CsRbSe (space group P4/nmm), 1 + 1 superlattice by PET-OMat-S (machine-learned potential) => energy of formation -1.07 eV/atom
PdBrCl (space group P3m1), 3 + 3 superlattice by rev-vdW-DF2 => energy of formation -0.37 eV/atom
tetragonal ordered Mg2Si0.5Ge0.5 (space group P4/nmm), periodic 2/2 multilayer by DFT (PBEsol) => energy of formation -0.22 eV/atom
trigonal Sc2O3 (space group P-3m1) by DFT (PBE) (remark: doubtful: it includes the strain energy of another functional's geometry) => energy of formation -3.42 eV/atom; vs experiment: Sc2O3 (Ia-3): formation enthalpy = -1908 kJ/mol (298 K, Kubaschewski thermochemical tables)